Simulation summary

* Ga8LaMn4 [I4/mmm]: PBEsol theoretical Eg 0.00 eV
* B20 ruthenium monosilicide: GW (G0W0 from PBE) (remark: doubtful: the step to a band edge, which was taken from another method's bands, may not hold here) theoretical Eg 0.35 eV [measured: band gap 0.26 eV (electrical transport)]
* ordered Hf0.5Zr0.5NbN2 [Pmmm], biaxially strained by +2.25% in the (100) plane, cell otherwise fixed: PBE theoretical Eg 0.00 eV
* Ge5STe4 [Cm], +2.4% biaxial strain in the (001) plane, other dimensions held: HSE06@PBE theoretical Eg 0.74 eV
* BiNbO6Sr2 [Pmm2]: HSE06@PBE theoretical Eg 2.75 eV
* lithium zinc antimonide (LiZnSb) [P4/nmm], under biaxial strain of +1% in the (100) plane: r2SCAN theoretical Eg 0.00 eV
* AlAs2CaLi [Pmmm]: PBE+D4 theoretical Eg 0.00 eV
* B2O5Pb2 [P-1]: HSE06@PBE theoretical Eg 3.86 eV